Calculated properties

[DFT (PBEsol)] Ca4PdAu2Ag (#166): mean atomic volume = 23 Å³ per atom
[N12] BaScAsO5 (#15): calculated largest energy gap near the Fermi level = 3.183 eV, calculated electronic gap between occupied and empty levels = 3.183 eV
[HSE06 hybrid DFT] Sr2FeNiO6 (#225) (remark: doubtful): spin polarization ratio near the Fermi energy = 68.42 %
[HSE06 hybrid DFT] strontium zinc oxide (#62), (100) surface plane, 8.7 Å film (remark: doubtful: the cells may differ in a second way, such as a distortion that only some of them made, so their differences needn't come from the stated change): calculated Eg = 2.7 eV; vs lab value: SrZnO2 (Pnma): band gap = 3.95 eV (nanostructure, optical absorption edge)
[HSE06 hybrid DFT] NiAs-type barium oxide, (11-20) surface plane, 7.5 Å film: surface formation energy = 0.5 J m-2
[revPBE0] Ti6InGaSe (#216) (remark: doubtful: it includes the strain energy of another functional's geometry): formation energy referenced to the Fm-3m phases of Ti6Ga2Se and Ti6In2Se = 5.811 meV/atom
[HSE12s] MgSi2O5 (#63), (001) surface plane, 4.8 Å film: calculated smallest valence-to-conduction band gap at the same k-point = 5.093 eV
[DFT (PBEsol)] Ti2NbZn3 (P4/mmm), (110) surface, 6.0 Å film: E_vac − EF = 4.0 eV
[HSE06 hybrid DFT] iron digermanide (#140), Os dopant on a Fe site, 1 in 8: electronic density of states near the Fermi level (within about 0.4 eV) = 0.219 states/eV per atom, spin polarization ratio near the Fermi energy = 37.45 %, net spin magnetization integrated over the cell = 16.32 Bohr magnetons, largest local magnetic moment (spin contribution) = 2.943 Bohr magnetons
[r2SCAN meta-GGA] BaSr4Nb4O15 (#156): electron effective mass = 0.91 mₑ
[HSE06 hybrid DFT] YAl3C3 (P63/mmc), Sn substituting for Al (3-fold site), 1 in 18 (remark: doubtful: it includes the strain energy of another functional's geometry): ΔE_sub = 3.0 eV
[MACE-MPA-0 (machine-learned potential)] Au4In2SnSb (#139) (remark: without LO-TO splitting): highest phonon wavenumber at q = 0 (without LO–TO splitting) = 117 cm^-1
[r2SCAN+D4] tribarium silicate (#215), Bi dopant on a Si site, 1 in 4: net spin magnetization integrated over the cell = 1 Bohr magnetons, largest local magnetic moment (spin contribution) = 0.192 Bohr magnetons
[r2SCAN-L] SrBeSbH (P3m1), As substituting for Sb, 1 in 9 (remark: doubtful: it includes the strain energy of another functional's geometry): ΔE_sub = -0.3 eV
[HSE06 hybrid DFT] Pd8Cu3 (#12), Zn dopant on a Cu site (next to 1 Cu and 11 Pd), 1 in 9: electronic density of states near the Fermi level (within about 0.4 eV) = 0.735 states/eV per atom
[DFT (PBEsol)] Ni8In2Bi (P4/mmm), neutral In vacancy, 44-atom cell: electronic density of states near the Fermi level (within about 0.4 eV) = 1.111 states/eV per atom, spin polarization ratio near the Fermi energy = -16.04 %, net spin magnetization integrated over the cell = 4.21 Bohr magnetons, largest local magnetic moment (spin contribution) = 0.324 Bohr magnetons
[DFT (PBEsol)] UCoSn (#189), (10-10) surface plane, 12.0 Å film: ⟨dNN⟩ = 2.625 Å, film thickness (nucleus to nucleus) = 10.40 Å, closest atom–atom distance = 2.550 Å
[HSE06 hybrid DFT] Si6CGe5 (#21), neutral Ge self-interstitial, 24-atom cell, from the pure elements (remark: doubtful: it includes the strain energy of another functional's geometry): E_f = 3.5 eV
[r2SCAN meta-GGA] In3Al2PSb4 (#160), (11-20) surface plane, 4.4 Å film: calculated smallest valence-to-conduction band gap at the same k-point = 1.791 eV
[r2SCAN meta-GGA] RuPt8 (#139): enthalpy of formation = 0.0 eV atom⁻¹
[HSE06 hybrid DFT] Ti4Mo3 (C2/m), (001) surface, 10.4 Å film: electronic density of states near the Fermi level (within about 0.2 eV) = 0.776 states/eV per atom
[r2SCAN+D3(BJ)] CuIrCl6 (#12): electronic density of states near the Fermi level (within about 0.4 eV) = 0.431 states/eV per atom, spin polarization ratio near the Fermi energy = -56.93 %, largest local magnetic moment (spin contribution) = 0.564 Bohr magnetons
[HSEsol] Y4Os2Ni2SiGe7 (#8) (remark: doubtful: it includes the strain energy of another functional's geometry): formation energy referenced to the Amm2 phases of Y2OsNiGe4 and Y2OsNiSi4 = -11.59 meV/atom
[HSE06 hybrid DFT] post-perovskite magnesium metasilicate, Ta dopant on a Mg site, 1 in 12: calculated largest energy gap near the Fermi level = 4.724 eV, calculated electronic gap between occupied and empty levels = 1.601 eV, net spin magnetization integrated over the cell = 1 Bohr magnetons, largest local magnetic moment (spin contribution) = 0.518 Bohr magnetons; vs lab value: undoped MgSiO3 (enstatite, Pbca): band gap = 8.8 eV (300 K, normal-incidence specular reflectance)
[r2SCAN meta-GGA] HfRhPdSn (#216), neutral Rh vacancy defect, 32-atom cell: electronic density of states near the Fermi level (within about 0.4 eV) = 0.533 states/eV per atom
[HSE06 hybrid DFT] Ta5Nb2Ni6 (R-3m), (10-11) surface, 12.5 Å film: E_vac − EF = 4.3 eV
[HSE06 hybrid DFT] Hf2Mo3Cr (#166): electronic density of states near the Fermi level (within about 0.4 eV) = 0.444 states/eV per atom
[r2SCAN meta-GGA] K2LaRuO6 (#225): lattice parameter a = 8.488 Å
[r2SCAN meta-GGA] In2AsSb (I-42d), (110) surface, 8.9 Å film: surface formation energy = 0.5 J m-2
[r2SCAN meta-GGA] Sc4FeAl3 (#123): mean atomic volume = 18 Å³ per atom
[r2SCAN+rVV10] NbMo3Se6Te2 (#156): electronic density of states near the Fermi level (within about 0.4 eV) = 0.250 states/eV per atom
[HSE06 hybrid DFT] magnesium silicide (#129) (remark: doubtful): electronic density of states near the Fermi level (within about 0.4 eV) = 0.183 states/eV per atom